| crystal | space group | system | method | remark | result | measured |
|---|---|---|---|---|---|---|
| ZnCdSe2 | P63mc, hexagonal | +3% isotropic strain within the (0001) plane | Stillinger-Weber (force field) | - | frequency of the lowest Γ-point optical mode (negative values denote imaginary frequencies) 40.52 cm^-1 | - |
| Pb6Sn2Se3Te5 | Amm2 | - | PBEsol | - | calculated band gap 0.00 eV | - |
| VMoP2I2 | P-6m2, hexagonal | - | r2SCAN+rVV10 | - | magnetic moment 0.50 Bohr magnetons per atom | - |
| Y2InGaO6 | P-6m2 | +3% biaxial strain in the (0001) plane | PBEsol | - | a 3.698 Å; lattice parameter c 11.40 Å; calculated density 5.637 g/cm^3; avg. NN distance rNN 2.064 Å; minimum first-shell coordination distance d_min of Y 2.303 Å; longest Y–neighbour distance in the first coordination sphere 2.324 Å | - |
| gallium arsenide | P63/mmc, hexagonal | - | PBE | - | volume per atom 19.8 A^3/atom | GaAs (F-43m): volume 22.59 Å³/atom (diffraction) |
| Cd2AlNbS6 | R3 | +1.5% biaxial strain in the (11-20) plane | PBE | doubtful | directional harmonic mean hole mass ⟨1/mh*⟩⁻¹ 0.411 m_e | - |
| YSc2InN4 | I-4m2 | +2% biaxial strain in the (001) plane, other dimensions held | PBE | doubtful | ε(0) 510.1 | - |
| MAX-phase GaTi2C | - | - | r2SCAN | - | volume per atom 13.6 A^3/atom | - |